We ran HSE12s on YCuSe₂ (C2/m, No. 12) (remark: without LO-TO splitting) and found that its highest optical phonon frequency at Γ is 212 1/cm.
We ran HSE06 on ordered TiIn₀.₅Al₀.₅ (P4/mmm, No. 123) (remark: without LO-TO splitting) and found that its highest optical phonon frequency at Γ is 317 1/cm.
We ran SevenNet-0 (machine-learned potential) on GdTaS4 (C2/c) (remark: without LO-TO splitting) and found that its highest optical phonon frequency at Γ is 431 1/cm.
When rock-salt HfC (Fm-3m) is calculated with PBEsol (remark: without LO-TO splitting), the highest optical phonon frequency at Γ is 456 1/cm.
We ran PBEsol on Ca₂ScBiO₆ (Fm3̄m, No. 225) (remark: without LO-TO splitting) and found that its highest optical phonon frequency at Γ is 807 1/cm.
We ran SevenNet-l3i5 (machine-learned potential) on EuAuTeF (P4/nmm, No. 129) (remark: without LO-TO splitting) and found that its highest optical phonon frequency at Γ is 238 1/cm.
We ran PET-OMat-S (machine-learned potential) on MgCd₂SSe₂ (P3m1, No. 156) (remark: without LO-TO splitting) and found that its highest optical phonon frequency at Γ is 261 1/cm.
When Au₆In₂Ag (C2/m, No. 12) is calculated with PBEsol (remark: without LO-TO splitting), the highest optical phonon frequency at Γ is 140 1/cm.
When Hf4Fe3Rh (P4/mmm) is calculated with MACE-MPA-0 (machine-learned potential) (remark: without LO-TO splitting), the highest optical phonon frequency at Γ is 225 1/cm.
When CsAuTeSe₂ (C2/c, No. 15) is calculated with PET-OMat-S+D3(BJ) (machine-learned potential) (remark: without LO-TO splitting), the highest optical phonon frequency at Γ is 224 1/cm.
When Au₅GaP (P4/mmm, No. 123) is calculated with HSE06 (remark: without LO-TO splitting), the highest optical phonon frequency at Γ is 163 1/cm.
We ran PET-OMAD-S+D3(BJ) (machine-learned potential) on C₂₀H₈N₂S₄ (P2₁, No. 4) (remark: without LO-TO splitting) and found that its highest optical phonon frequency at Γ is 3142 1/cm.
When ZnAl₂SnN₄ (Pm, No. 6) is calculated with PBEsol (remark: without LO-TO splitting), the highest optical phonon frequency at Γ is 722 1/cm.
We ran PET-OMAD-S (machine-learned potential) on Al₄W₅ (P3̄m1, No. 164) (remark: without LO-TO splitting) and found that its highest optical phonon frequency at Γ is 363 1/cm.
When C14H10N2 (P21/c) (at 2 GPa) is calculated with HSE06+D3(BJ) (remark: without LO-TO splitting), the highest optical phonon frequency at Γ is 3612 1/cm.
When Lu₂AlNbO₇ (Cm, No. 8) is calculated with PBEsol (remark: without LO-TO splitting), the highest optical phonon frequency at Γ is 928 1/cm.
When RuGa2Al6 (P-62m) is calculated with HSE06 (remark: without LO-TO splitting), the highest optical phonon frequency at Γ is 333 1/cm.
When Sc₈FeCu₂ (C2/m, No. 12) is calculated with MACE-MPA-0 (machine-learned potential) (remark: without LO-TO splitting), the highest optical phonon frequency at Γ is 238 1/cm.
When ZrCo₅ (F4̄3m, No. 216) is calculated with SevenNet-l3i5 (machine-learned potential) (remark: without LO-TO splitting), the highest optical phonon frequency at Γ is 376 1/cm.
We ran PET-OMat-S (machine-learned potential) on MgZrCo₂ (Fm3̄m, No. 225) (remark: without LO-TO splitting) and found that its highest optical phonon frequency at Γ is 311 1/cm.
When Cd2Pb2SeTe3 (Fmm2) is calculated with PET-OMAD-S (machine-learned potential) (remark: without LO-TO splitting), the highest optical phonon frequency at Γ is 168 1/cm.
We ran MACE-MPA-0 (machine-learned potential) on RhCo₂Ir₂Al₅ (P4/mmm, No. 123) (remark: without LO-TO splitting) and found that its highest optical phonon frequency at Γ is 384 1/cm.
When NbTa4Mo (C2/m) is calculated with PBEsol (remark: without LO-TO splitting), the highest optical phonon frequency at Γ is 208 1/cm.
We ran EAM (force field) on FePtPdNi5 (P4/mmm) (remark: without LO-TO splitting) and found that its highest optical phonon frequency at Γ is 294 1/cm.
We ran MACE-MPA-0 (machine-learned potential) on Sr₂In₆Sn (P3̄m1, No. 164) (remark: without LO-TO splitting) and found that its highest optical phonon frequency at Γ is 118 1/cm.
When MoIrNi (P21/m) is calculated with SevenNet-l3i5 (machine-learned potential) (remark: doubtful: it relaxed to a cell whose proportions differ from the given one's by over 8%; without LO-TO splitting), the highest optical phonon frequency at Γ is 218 1/cm.
When PbZn₇O₈ (P3m1, No. 156) is calculated with MACE-MPA-0+D3(BJ) (machine-learned potential) (remark: without LO-TO splitting), the highest optical phonon frequency at Γ is 502 1/cm.
When ZrSn₃S₄Te₄ (C2, No. 5) is calculated with MACE-MPA-0 (machine-learned potential) (remark: without LO-TO splitting), the highest optical phonon frequency at Γ is 293 1/cm.
We ran MACE-MPA-0 (machine-learned potential) on W₂Co₃NiSi₆ (R3m, No. 160) (remark: without LO-TO splitting) and found that its highest optical phonon frequency at Γ is 346 1/cm.
We ran PET-OMat-S (machine-learned potential) on GeSc₂S₂Te₂ (Pmm2, No. 25) (remark: without LO-TO splitting) and found that its highest optical phonon frequency at Γ is 346 1/cm.
We ran PET-OMat-S (machine-learned potential) on K₂TaBiSe₆ (R3, No. 146) (remark: without LO-TO splitting) and found that its highest optical phonon frequency at Γ is 243 1/cm.
We ran r2SCAN+D3(BJ) on carbon dioxide (CO₂) (R3̄c, No. 167) (at 1 GPa) (remark: without LO-TO splitting) and found that its highest optical phonon frequency at Γ is 2415 1/cm. In the lab, CO2 (alpha-CO2 (cubic), Pa-3) shows a highest zone-centre phonon of 2344 cm⁻¹ (film, 65 K, infrared transmission spectroscopy).